First-principles data

Crystal & Space group & Case & Theory & Remark & Result & experimental value \\
\hline
Mo2 Se3 Te1 & Cm & - & PBE+D3(BJ) & - & mean spacing of neighbouring layers 6.511 angstrom & - \\
S3 Se1 Zn4 & P$\bar{4}$3m & - & PET-OMat-S (machine-learned potential) & - & atomic volume 21 Å3/atom & - \\
γ-Sn$_{3}$N$_{4}$ & - & neutral Sn monovacancy (VSn) (6-fold site), in the tin-rich limit, using a cell of 28 atoms & MACE-MPA-0 (machine-learned potential) & - & defect formation enthalpy ΔH$_{f}$ 6.4 eV & - \\
Mg4TeS3 & Pm-3m & - & DFT-PBEsol & - & theoretical density 3.386 g cm⁻³; nearest-neighbor distance averaged over all atoms 2.700 angstrom; unit cell dimension a 5.400 angstrom; mean Te–neighbor distance (6 nearest neighbors) 2.700 angstrom; mean S–neighbor distance (6 nearest neighbors) 2.700 angstrom & - \\
C1 Li1 & Immm & Ga dopant on a C site (GaC), 1 in every 16 substituted & revPBE & - & total spin magnetic moment of the cell 1 Bohr magnetons; maximum site-projected spin moment 0.426 Bohr magnetons & - \\
4H-Cu & P63/mmc & (0001) surface, 10.5 Å film & DFT-PBE & - & nearest-neighbor distance averaged over all atoms 2.565 angstrom; film thickness measured between the outermost atomic centers 8.362 angstrom; minimum interatomic distance 2.564 angstrom & - \\
silver subfluoride (Ag$_{2}$F) & P$\bar{3}$m1 & - & PET-MAD-S 1.6 (machine-learned potential) & - & atomic volume 15 Å3/atom & volume = 14.56 Å³/atom (diffraction) \\
Te1 Zn1 & - & (110) surface, 17.5 Å thick film & DFT-PBE & - & nearest-neighbor distance averaged over all atoms 2.648 angstrom; film thickness measured between the outermost atomic centers 15.69 angstrom; minimum interatomic distance 2.616 angstrom & - \\
YAlPAs & Pmm2 & Te substituting for P, 1 in 8 & DFT (r2SCAN) & - & unit cell dimension a 4.136 angstrom; b-axis length 4.163 angstrom; lattice parameter c 6.320 angstrom; ⟨d$_{NN}$⟩ (dopant site, 4-fold coordination) 2.883 angstrom; relative change in volume per atom 1.748 % & - \\
B2 RuZr & Pm-3m & (110) surface, 11.4 Å film & DFT-PBE & doubtful: it includes the strain energy of another functional's geometry & surface energy per unit area 2.1 J m-2 & - \\
orthorhombic Sb$_{2}$Se$_{3}$ & Pnma & freestanding sheet, 2 layers thick & optB88-vdW & - & theoretical min. direct gap 0.945 eV & bulk Sb2Se3 (Pnma): smallest direct gap = 1.22 eV \\
AgCoAl & I4mm & - & DFT (r2SCAN) & - & electronic density of states near the Fermi level (within about 0.4 eV) 0.504 states/eV per atom & - \\